Simulation summary

[HSE06@PBE] α-quartz germanium dioxide, +2.4% isotropic strain within the (0001) plane: theoretical minimum vertical band gap = 5.086 eV; vs lab value: unstrained GeO2 (hexagonal, quartz type, P3121): band gap = 6.6 eV
[DFT-LDA] ordered Sn0.5Ge0.25Si0.25 in R3m, #160: V/N = 26.9 Å³ per atom
[revPBE] SiO2 in P6222: theoretical band gap Eg = 5.85 eV; vs lab value: SiO2 (amorphous, fused silica): band gap = 9.0 eV (298 K)
[PBE+D3(BJ)] MoWS2Se2 in P-6m2, #187, +1% biaxial strain in (0001), no Poisson relaxation (remark: without LO-TO splitting): highest optical phonon frequency at Γ = 450 cm⁻¹
[DFT-LDA] NiPdGe2 in P21/m, #11, +3% isotropic strain within the (001) plane: length of lattice vector a = 5.673 Å, unit-cell parameter b = 3.571 Å, cell length c = 5.724 Å, density ρ = 8.890 g cm⁻³, ⟨dNN⟩ = 2.384 Å, shortest Ni–neighbor distance in the first coordination shell = 2.316 Å
[AM05+U] lithium zinc antimonide in P63mc, #186, uniaxially strained by -2.4% along [010]: direction-averaged hole mass mh (harmonic mean) = 0.261 m0
[PW91] hexagonal gallium nitride, uniaxially strained by +1% along [11-20]: theoretical minimum vertical band gap = 1.659 eV; vs lab value: unstrained GaN (P63mc): band gap = 3.5 eV (bulk)
[GFN1-xTB (tight binding)] WZrS4 in P-6m2 (remark: doubtful: it relaxed to a cell whose proportions differ from the given one's by over 8%; without LO-TO splitting): highest optical phonon frequency at Γ = 392 cm⁻¹
[r2SCAN+rVV10] RhP4 in Immm, #71, cell parameters taken from CoP4: mean density of states in a window of roughly ±0.2 eV centred on EF = 0.284 states/eV per atom
[MACE-MPA-0 (machine-learned potential)] Fe2LuO4 in C2/m, #12: V/N = 13.1 Å³ per atom; vs lab value: Fe2LuO4 (R-3m): volume = 12.34 Å³/atom (diffraction)
[SevenNet-l3i5 (machine-learned potential)] MnTiPb2O6 in Fm-3m, #225 (remark: not the ground state): GH = 73.58 GPa, Young's modulus E in the Hill approximation = 189.5 GPa, elastic stiffness constant C11 = 234.1 GPa, elastic stiffness constant C12 = 106.4 GPa, elastic stiffness constant C44 = 80.90 GPa, ν_VRH = 0.288
[PET-OMAD-S (machine-learned potential)] ordered Al0.5In1.5O3 in R3, #146, -3% isotropic strain within the (10-10) plane: E_strained − E_unstrained = 18.11 meV atom⁻¹, average in-plane stress (σxx + σyy)/2 (tensile > 0) = -8.487 GPa
[revPBE] ordered Ti0.75Hf0.25 in P63/mmc, #194: mean density of states in a window of roughly ±0.2 eV centred on EF = 1.063 states/eV per atom
[DFT (PBEsol)] Al2WMoN4 in P3m1, #156, uniaxially strained by -1.5% along [0001]: length of lattice vector a = 2.993 Å, cell length c = 22.65 Å, density ρ = 7.366 g cm⁻³, ⟨dNN⟩ = 1.891 Å, shortest Al–neighbor distance in the first coordination shell = 1.833 Å, maximum distance from Al to its first-shell neighbors = 1.876 Å
[DFT (PBE)] Fe7Cr5Y in Imm2, #44 (remark: doubtful): net magnetization = 0.59 Bohr magnetons per atom
[DFT (PBE)] InCu in P-6m2, #187 (remark: doubtful): avg. Fermi velocity vF = 10.14 10⁵ m/s
[DFT (PBEsol)] ordered NbAs0.25P0.75 in C2, #5, +0.8% isotropic strain within the (001) plane: V/N = 16.1 Å³ per atom
[DFT (PBEsol)] In5N2As3 in R3m, #160, uniaxially strained by +0.8% along [0001]: V/N = 22.7 Å³ per atom
[PBE+D3(BJ)] trigonal Te in P3121, -3% uniaxial strain along [1-100] (remark: without LO-TO splitting): highest optical phonon frequency at Γ = 127 cm⁻¹; vs lab value: unstrained Te (P3221): highest zone-centre phonon = 141 cm⁻¹ (Raman at room temperature)
[r2SCAN meta-GGA] ordered Al0.5Ga0.5N in P3m1, #156, -3% biaxial strain in (11-20), no Poisson relaxation (remark: without LO-TO splitting): highest optical phonon frequency at Γ = 779 cm⁻¹
[PBE0@PBE] AlSb in F-43m: theoretical band gap Eg = 2.40 eV; vs lab value: band gap = 1.6 eV (sphalerite, 298 K)
[revPBE] La438 in I4/mmm, #139, +1% isotropic strain within the (001) plane: DOS spin polarization near EF = -51.83 %, highest spin moment of any atom = 0.623 Bohr magnetons
[DFT (PBE)] aluminum vanadate in I-4m2, #119, -0.5% isotropic strain within the (100) plane: theoretical minimum vertical band gap = 0.770 eV
[revPBE] wurtzite indium arsenide in P63mc, #186, -3% isotropic strain within the (0001) plane (remark: without LO-TO splitting): highest optical phonon frequency at Γ = 212 cm⁻¹; vs lab value: InAs (P63mc): highest zone-centre phonon = 217.2 cm⁻¹ (nanostructure, 78 K, Raman scattering)
[r2SCAN meta-GGA] KCrS2 in R-3m, spins alternating (0001) planes: theoretical band gap Eg = 1.94 eV
[r2SCAN meta-GGA] SnTi2Ba3O9 in Cmmm, #65, uniaxially strained by -2.4% along [100]: E_strained − E_unstrained = 7.014 meV atom⁻¹, longitudinal stress in uniaxial tension (+) or compression (−) = -7.176 GPa
[PET-OMAD-S (machine-learned potential)] Sc2AgNaTe4 in P4/mmm, #123: V/N = 25.6 Å³ per atom
[DFT-LDA] wurtzite cadmium sulfide in P63mc, #186: theoretical band gap Eg = 0.88 eV; vs lab value: band gap = 2.41 eV (wurtzite, 300 K)
[DFT (PBE)] Cs4MnAs2Cl12 in R-3m, +0.75% uniaxial strain along [1-100]: highest spin moment of any atom = 4.658 Bohr magnetons
[PET-MAD-S 1.6 (machine-learned potential)] Ga2AlP3 in I-4m2, -2.4% biaxial strain in the (001) plane, other dimensions held: minimum optical phonon frequency ω_min at the Γ point (imaginary modes negative) = 97.56 cm⁻¹
[DFT (PBE)] L12 FeNi3 in Pm-3m, #221: length of lattice vector a = 3.543 Å, density ρ = 8.662 g cm⁻³, ⟨dNN⟩ = 2.505 Å, shortest Ni–neighbor distance in the first coordination shell = 2.505 Å, maximum distance from Ni to its first-shell neighbors = 2.505 Å; vs lab value: a = 3.55 Å (cP4)
[DFT (PBEsol)] AgNb2LiO6 in R32, #155, uniaxially strained by -1% along [0001]: average strain perpendicular to the loading direction = 0.347 %